Crystal & Space group & System & experiment & Method & Volume [Å³ per atom] \\
\hline
SrCo2Al9 & P6/mmm & - & - & r2SCAN & 17 \\
SnHg$_{3}$O$_{2}$F$_{6}$ & No. 164 & - & - & HSE06+D3 & 18 \\
Al$_{15}$As$_{17}$S$_{48}$ & No. 8 & spin-unpolarized & - & optB86b-vdW & 22 \\
cesium praseodymium cadmium telluride (CsPrCdTe$_{3}$) & No. 63 & - & volume 38.59 Å³/atom (293 K, diffraction) & HSE06+D3 & 37 \\
Mg4CdTe5 & I-4 & - & - & r²SCAN+rVV10 & 34 \\
Pb$_{4}$Sb$_{2}$Te$_{2}$S$_{5}$ & No. 166 & - & - & r²SCAN+rVV10 & 28 \\
In$_{2}$MgGeN$_{4}$ & No. 7 & - & - & HSE06+D3 & 13 \\
silver thallium telluride (Ag$_{6}$TlTe$_{2}$) & No. 123 & - & - & r2SCAN & 24 \\
V6FeAl & Pm-3 & - & - & r2SCAN & 13 \\
magnesium aluminum oxide (Mg$_{7}$Al$_{22}$O$_{40}$) & No. 8 & - & - & HSE06 & 9 \\
CdTi2O5 & Cmcm & - & - & r2SCAN & 12 \\
Ag$_{3}$SbSe$_{3}$ & No. 161 & - & - & r²SCAN+rVV10 & 24 \\
ZrAuCd intermetallic & No. 194 & - & - & r2SCAN & 20 \\
calcium yttrium telluride (Ca$_{2}$Y$_{3}$Te$_{6}$) & No. 12 & - & - & r²SCAN+rVV10 & 33 \\
ZrTi$_{2}$ intermetallic & No. 191 & spin-unpolarized & - & r²SCAN+rVV10 & 19 \\
V3B2 & P4/mbm & - & volume 10.02 Å³/atom (diffraction) & LDA & 9 \\
KMnO2 & C2/m & - & - & r²SCAN+U & 13 \\
Ta$_{11}$Li$_{60}$PO$_{60}$ & No. 12 & - & - & r2SCAN & 10 \\
strontium gallium bromide (Sr$_{2}$GaBr) & No. 63 & - & - & r²SCAN+rVV10 & 32 \\
CaGa2Se4 & Cccm & - & CaGa2Se4 (Fddd): volume 25.00 Å³/atom (diffraction) & r2SCAN & 25 \\
Y2AgS & Cmcm & - & - & r²SCAN+rVV10 & 23 \\
potassium zirconium selenide (K$_{4}$ZrSe$_{4}$) & No. 137 & - & - & r²SCAN+rVV10 & 34 \\
InGa3As4 & P-43m & - & - & r²SCAN+rVV10 & 24 \\
barium manganese vanadium oxide (Ba$_{16}$Mn$_{7}$VO$_{32}$) & No. 8 & - & - & r²SCANh & 15 \\